Computed values

Calculations on tetragonal CaO₃ in P4̄2₁m with HSE06 yield a magnetization M of 0.00 μ_B/atom.
With r2SCAN, we obtain for monoclinic CrTe₃ in P2₁/c an average volume per atom of 30.8 Å³ per atom.
Calculations on monoclinic Co₃In₂O₈ in C2/m (double counting: following, bands: r2scan, kelvin: 600) with r2SCAN+DMFT at 600 K yield a proportion of states on the magnetic ions at the poorer edge of the DMFT band gap, defined as 0 if the gap is absent or set by a broad band of 0.00 %.
Calculations on orthorhombic Nd₃TcO₇ in Amm2 with r2SCAN yield an average volume per atom of 14.2 Å³ per atom.
With r2SCAN, we obtain for monoclinic La₂PdGa in P2₁/m (no spin) a ρ of 7.04 g/cm³, an atomisation energy per atom of 4.42 eV/atom and a DOS at E_F of 0.773 per eV per atom.
With r2SCAN+U, we obtain for double perovskite NiMnIn₂O₆ a bulk modulus K of 194 GPa.
With the RPA on formation and cohesion (on r2SCAN's orbitals), we obtain for monoclinic BaSI in C2/m a RPA atomization energy per atom of 3.78 eV/atom and a RPA formation energy of -1.88 eV/atom.
Calculations on SiTe in R-3m with r2SCAN+rVV10 yield a magnetization M of 0.00 μ_B/atom.
Calculations on monoclinic Sr₂SiS₄ in P2₁/m with HSE06 yield a computed lowest direct bandgap of 4.17 eV. As measured, Sr2SiS4 (P21/m) has a band gap of 4.35 eV (monoclinic P21/m, powder, diffuse reflectance).
With HSE06, we obtain for monoclinic ZnVAs₂S₆ in C2 a computed energy gap of 1.88 eV.
With r2SCAN, we obtain for B1 KF a G-modulus of 18 GPa and an elastic modulus of 46 GPa. As measured, it has a shear modulus of 16.4 GPa (single crystal, Voigt-Reuss-Hill average of single-crystal constants) and a Young's modulus of 41 GPa.
With HSE06, we obtain for tetragonal CdAl₄Sb₄S in I4̄ a computed lowest direct bandgap of 1.71 eV.
Calculations on trigonal Ge₂Te₃ in P3̄1m with r2SCAN yield a G-modulus of 6 GPa and an elastic modulus of 14 GPa.
With PBEsol+DMFT at 600 K with a fixed double counting, we obtain for tetragonal MgMnGe in P4/nmm a proportion of states on the magnetic ions at the poorer edge of the DMFT band gap, defined as 0 if the gap is absent or set by a broad band of 0.00 %.
Calculations on trigonal Sr₂SiO₄ in P3̄m1 with AFQMC on cohesion (against r2SCAN) yield an AFQMC correction to E_coh of -0.04 eV/atom.
With r2SCAN, we obtain for hexagonal KSnSb in P6₃mc a G-modulus of 15 GPa and an elastic modulus of 38 GPa.